First-principles data

Q: What does PW91 give for D022 NbGa3?
A: The E_form is -0.3 eV/atom.

Task: estimate the PBE+U result for NaMn5O8 (Pmna).
Answer: E_form -2.0 eV/atom

Measurements on Cu2NiSn (alloy, Fm-3m) find a formation enthalpy of -0.1461 eV/atom (298 K, tin solution drop calorimetry).
Q: What does GGA-PBEsol give for Cu2NiSn (Fm-3m) (remark: doubtful: it includes the strain energy of another functional's geometry)?
A: The E_form is 0.0 eV/atom.

Task: estimate the GGA-PBE result for CeOSe (F-43m).
Answer: E_form -1.8 eV/atom

Q: What does MACE-MPA-0 (machine-learned potential) give for CoAgSi2 (Pmn21)?
A: The E_form is 0.0 eV/atom.

Q: What does SevenNet-0 (machine-learned potential) give for Cu2CdO4 (Fd-3m)?
A: The E_form is -0.6 eV/atom.

Task: estimate the GGA-PBEsol result for Cs4BiTaBr12 (P-3m1).
Answer: E_form -1.5 eV/atom

Task: estimate the MACE-MPA-0 (machine-learned potential) result for CaZrSb2 (R-3m).
Answer: E_form -0.8 eV/atom

Task: estimate the PET-MAD-S 1.6 (machine-learned potential) result for YSc2InP4 (I4/mmm).
Answer: E_form -1.2 eV/atom

Q: What does GGA-PBE give for Tm3La2Co3Ga2 (I213)?
A: The E_form is -0.3 eV/atom.

Q: What does PW91 give for In2GaSbAs2 (Imm2) (remark: doubtful: it includes the strain energy of another functional's geometry)?
A: The E_form is -0.2 eV/atom.

Q: What does optB88-vdW give for Pt4S3Se5 (P3m1) (P3m1 order with 38% unlike pairs) (remark: doubtful: it includes the strain energy of another functional's geometry)?
A: The E_form is -0.4 eV/atom.

Task: estimate the PET-OMat-S (machine-learned potential) result for CdHg6Se3Te4 (R3m).
Answer: E_form -0.2 eV/atom

Q: What does r2SCAN meta-GGA give for Ca2ZrSnO6 (I4/m)?
A: The E_form is -3.0 eV/atom.

Q: What does GGA-PBEsol give for Ba2AuSbS4 (Pmmm)?
A: The E_form is -0.9 eV/atom.

Task: estimate the MACE-MPA-0 (machine-learned potential) result for W3ZrSi5 (Cm).
Answer: E_form -0.2 eV/atom

Q: What does PET-OMat-S (machine-learned potential) give for GeBiSbTe4 (R3m) (remark: doubtful: it includes the strain energy of another functional's geometry)?
A: The E_form is 0.0 eV/atom.

Q: What does PBE+U give for AgCrF4 (P2/c)?
A: The E_form is -2.4 eV/atom.

Q: What does GGA-PBE give for TaSnSi8C10 (R3m) (remark: doubtful: it includes the strain energy of another functional's geometry)?
A: The E_form is 0.0 eV/atom.

Task: estimate the DFT-LDA result for PdNiSi2 (Pmn21) (remark: doubtful: it includes the strain energy of another functional's geometry).
Answer: E_form -0.6 eV/atom

Q: What does PET-OMat-S (machine-learned potential) give for Pt3Zn3Bi2 (Pmm2)?
A: The E_form is -0.1 eV/atom.

Task: estimate the WC result for AgCuCoSn (F-43m).
Answer: E_form 0.2 eV/atom

Q: What does GGA-PBEsol give for SrAg4AsSb (R3m)?
A: The E_form is -0.3 eV/atom.

Task: estimate the GGA-PBE result for RuRhAl2 (P4/mmm).
Answer: E_form -0.9 eV/atom

Q: What does r2SCAN meta-GGA give for CuPt-ordered In2AsSb (R3m) (remark: doubtful: it includes the strain energy of another functional's geometry)?
A: The E_form is -0.3 eV/atom.

Task: estimate the GGA-PBEsol result for TiMoAl4 (Amm2).
Answer: E_form -0.3 eV/atom

Task: estimate the PET-MAD-S 1.6 (machine-learned potential) result for Ga2SbCl (P-6m2) (remark: doubtful: it includes the strain energy of another functional's geometry).
Answer: E_form -0.2 eV/atom

Task: estimate the optB88-vdW result for WPtS4 (P-6m2) (remark: doubtful: it includes the strain energy of another functional's geometry).
Answer: E_form -0.4 eV/atom

Task: estimate the GGA-PBEsol result for NiAl2 (P-3m1).
Answer: E_form -0.3 eV/atom

Q: What does GGA-PBEsol give for BaCaHf2O6 (P4/mmm)?
A: The E_form is -3.3 eV/atom.

Task: estimate the GGA-PBEsol result for Zr3TiO8 (R-3m).
Answer: E_form -3.4 eV/atom

Task: estimate the DFT-LDA result for Ge5SiN8 (I-4) (remark: doubtful: it includes the strain energy of another functional's geometry).
Answer: E_form -0.6 eV/atom